Computed values

Cs8Hf2Zr2Ti11GeO35Te (space group P1) | G0W0 with spin-orbit coupling | computed band gap 5.06 eV
Co5Ni2Pt5 (space group P-1), (1 2 -1) slab | r²SCAN | surface energy per unit area 1.86 J/m^2
ScTa24As16S16 (space group Pm), species: O2 | r²SCAN | exothermicity of the O2 uptake reaction 7.95 eV per molecule | O2 mass uptake (step 1) 1.0 %
ordered Cd0.25Zn0.75O (space group I-42m) | r2SCAN+rVV10 | computed band gap 0.66 eV [expt.: Cd0.25Zn0.75O (alloy, P63mc): band gap = 2.46 eV (film, near-band-edge luminescence)]
LiRu2Cu (space group P-3m1) | r2SCAN+rVV10, with faces that a learned potential relaxed and DFT didn't | nanoparticle formation energy ΔE_f at a size of 5 nm, using slab models relaxed only with a machine-learned interatomic potential 0.290 eV atom⁻¹
rock-salt chromium nitride (space group Fm-3m), (1 0 0) slab | r2SCAN+rVV10 | surface energy per unit area 2.10 J/m^2
Nb5Si3 (space group I4/mcm), (110) surface | r²SCAN | surface energy per unit area 2.65 J/m^2
Li9MgIrPd7In6 (space group P2), (111) surface | r2SCAN+rVV10 | surface energy per unit area 1.10 J/m^2
Ni4SiO6 (space group Pmma) | r2SCAN+U | modulus of rigidity (G) 97 GPa | modulus of elasticity in tension 248 GPa
ThPa3NbV4Si3O28 (space group P1) | r2SCAN+U | mass density 3.82 g/cc | energy above the convex hull of competing phases 48 meV atom⁻¹
orpiment (arsenic trisulfide), P_{S} center | the study of a defect in DD-RSH-CAM (with r2SCAN+rVV10's lattice and size correction) | DD-RSH-CAM donor ionization energy 1.75 eV | defect acceptor level above the VBM (DD-RSH-CAM) 1.81 eV | min(E_T − E_V, E_C − E_T) for the deepest defect level in DD-RSH-CAM 1.38 eV
lead selenate (space group C2/c) | r2SCAN+rVV10 | magnetic moment per atom 0.00 μB per atom